Computed values

formula  space group  case  theory  result  lab value
wolframite-type ScNbO4  P2/c  +2% (001) biaxial strain  r2SCAN-L  calculated minimum direct energy gap 3.579 eV  unstrained ScNbO4 (monoclinic wolframite-type, P2/c): band gap 4.8 eV (powder, UV-vis diffuse reflectance)
HfRu2Si  Fm-3m  -  HSEsol  calculated minimum direct energy gap 0.907 eV  -
K5H4F  R-3m  +3.6% shear strain between [0001] and [11-20]  DFT-HSE06  calculated minimum direct energy gap 4.742 eV; elastic strain energy 1.140 meV atom⁻¹; shear stress 0.463 GPa  -
wakefieldite (YVO4)  -  +1% uniaxial strain parallel to [001]  DFT-HSE06  calculated minimum direct energy gap 4.406 eV  unstrained YVO4 (I41/amd): band gap 3.8 eV
CdZn5SSe5  Pm  -  DFT (LDA)  calculated minimum direct energy gap 0.926 eV  -
In3GaAlN5  R3m  -3% (10-10) biaxial strain  DFT (LDA)  calculated minimum direct energy gap 0.429 eV  -
AgTlTe  P4/nmm  -  DFT-PBEsol  calculated minimum direct energy gap 0.863 eV  -
AgZnAlS3  Cm  at the lattice parameters of AgZnGaS3  evGW0@r2SCAN  calculated minimum direct energy gap 2.844 eV  -
Li2Na2SeTe  P4mm  -  RS-DDH  calculated minimum direct energy gap 2.838 eV  -
ZrGeO4  Cmmm  uniaxial ε_[100] = -2.25%, ε_⊥ = 0  DFT (LDA)  calculated minimum direct energy gap 1.415 eV  -
TiOsAl2  F-43m  -  CAM-B3LYP  calculated minimum direct energy gap 3.086 eV  -
2H-AgAlO2  -  -  PBEsol+D3(BJ)  calculated minimum direct energy gap 2.709 eV  -